Calculated properties

At the PET-OMat-S (machine-learned potential) level, MnFeCo2 (space group I-4m2, #119) (remark: not the ground state) shows a formation energy of 0.04 eV per atom. According to LDA, MgZnO2 (space group P-4m2, #115) (under +1.5% shear between [100] and [001]) has an energy relative to the unstrained cell of 0.546 meV/atom and a shear stress of 1.006 GPa. At the PET-OMat-S+D3(BJ) (machine-learned potential) level, In2PAs (space group Cm, #8) shows a formation energy of -0.17 eV per atom. According to rev-vdW-DF2, H3TeCCl3 (space group P21/c, #14) (-2% strain applied along the [010] axis) has an energy relative to the unstrained cell of 0.238 meV/atom and a uniaxial stress, positive in tension of -0.139 GPa. According to Tersoff (force field), 51R-silicon carbide (biaxially strained by +1% in the (0001) plane) has an energy relative to the unstrained cell of 3.752 meV/atom and a mean in-plane stress, positive in tension of 5.846 GPa. At the AM05 level, CdZn3S2Te2 (space group Cmm2) (+1.5% uniaxial strain along [001]) shows a hole mass (harmonic mean over directions) of 0.226 m_e, an energy relative to the unstrained cell of 0.627 meV/atom and a uniaxial stress, positive in tension of 0.641 GPa. According to LDA, Nb4RuAlC2 (space group P-3m1, #164) has a volume of 13.7 Å³ per atom. According to PET-OMat-S (machine-learned potential), NiPd3 (space group Pm-3m) has a longitudinal speed of sound in a polycrystal of 4.581 km/s, a transverse speed of sound in a polycrystal of 2.220 km/s and an elastic Debye temperature of 306.1 K. According to TPSS, Zn4VN4 (space group P-43m) (at 10 GPa) has a net magnetic moment of 0.11 μB per atom. According to GGA-PBEsol, rock-salt sodium fluoride (space group Fm-3m, #225) (remark: without LO-TO splitting) has a highest zone-center phonon frequency of 240 cm⁻¹. As measured, it has a highest zone-centre phonon of 250.5 cm⁻¹. According to r²SCAN, zirconium disulfide (space group P42/nmc, #137) has a computed smallest direct gap of 1.229 eV. According to PET-OMAD-S (machine-learned potential), AgBiV4O12 (space group P-1, #2) (+1.5% strain applied along the [010] axis) has a volume of 14.8 Å³ per atom. At the r²SCAN level, AlNi2Cu2 (space group R-3m, #166) shows a density of states within about 0.2 eV of the Fermi level of 0.608 states/eV per atom. At the PET-OMAD-S (machine-learned potential) level, Rh5B4 (space group P63/mmc, #194) shows a volume of 10.6 Å³ per atom. In the lab, Rh5B4 (P63/mmc) shows a volume of 10.72 Å³/atom (diffraction). According to GGA-PBEsol, Hf4ZrN5 (space group R-3m, #166) (-0.5% strain applied along the [11-20] axis) has a density of states within about 0.2 eV of the Fermi level of 0.324 states/eV per atom, an energy relative to the unstrained cell of 0.306 meV/atom and a uniaxial stress, positive in tension of -1.685 GPa. According to TPSS, TaNb2SbO10 (space group Pm) has a mean electron effective mass of 0.72 electron masses. According to GGA-PBEsol, ZnCdO2 (space group P4/mmm) has a volume of 11.6 Å³ per atom. At the GGA-PBEsol level, sodium oxide (space group Pn-3m, #224) (remark: without LO-TO splitting) shows a highest zone-center phonon frequency of 431 cm⁻¹. According to r²SCAN, cuprite copper(I) oxide has a computed band gap of 0.78 eV. Experimentally, it has a band gap of 2.17 eV (cubic, 298 K). At the GGA-PBE level, hexagonal close-packed rhodium metal (+0.8% strain applied along the [11-20] axis) shows a volume of 14.1 Å³ per atom. In experiments on unstrained Rh (Fm-3m), the volume is 13.75 Å³/atom (diffraction). At the GGA-PBE level, defect chalcopyrite CdAl2Te4 (space group I-4) (+1% uniaxial strain along [100]) shows a computed band gap of 1.57 eV. According to GGA-PBE, Lu2CoGe4 (space group Cmcm, #63) has a lattice constant a of 3.951 Å, a lattice constant b of 34.12 Å and a lattice constant c of 3.894 Å. According to PET-OMat-S (machine-learned potential), delta-vanadium nitride has a bulk modulus of 283 GPa. In experiments on VN (Fm-3m), the bulk modulus is 267.7 GPa (film, from elastic constants measured by line-focus acoustic microscopy). At the HSE06@PBE level, CsRbIn2BrCl5 (space group Imm2, #44) shows a computed band gap of 1.74 eV. According to r²SCAN, Mo2SSe2Te (space group Pm, #6) has a computed band gap of 0.72 eV. At the GGA-PBE level, GeSiO4 (space group Cmmm) shows a longest distance from Ge to its first shell of neighbours of 1.955 Å. At the r²SCAN level, La2Sc2InGa2N7 (space group Imm2, #44) shows a mean electron effective mass of 0.83 electron masses. At the HSE06@PBE level, Na2SrSnO4 (space group P-6m2, #187) (+1.6% strain applied along the [0001] axis) shows a computed band gap of 1.76 eV. At the GGA-PBEsol level, GeSi3 (space group Fmm2, #42) (-0.5% strain applied along the [001] axis) (remark: doubtful: the gap is so narrow that the bands may be crossed or inverted) shows a computed smallest direct gap of 0.272 eV. At the GGA-PBE level, CsRbPb2Br6 (space group P4/mmm) shows a mean electron effective mass of 0.23 electron masses. According to r²SCAN, NaTmO2 (space group I41/amd) (+3% biaxial strain in the (001) plane) has a net magnetic moment of 0.50 μB per atom. According to PET-OMat-S (machine-learned potential), PdAuSn8 (space group C222) has a volume of 25.7 Å³ per atom.